Crystal & Space group & Functional & Mean atomic volume [Å^3/atom] & experiment \\
\hline
InBi8Ag7Cs16Br48 & I4, #79 & HSEsol & 35.6 & - \\
NaAg3Ru2S6O24 & P-1, #2 & r2SCAN+U & 13.0 & - \\
BeLiSb & P63mc, #186 & r2SCAN+rVV10 & 16.8 & volume 16.78 Å³/atom (diffraction) \\
Bi19RhMg20Ca2Na18 & P4, #75 & r2SCAN+rVV10 & 28.1 & - \\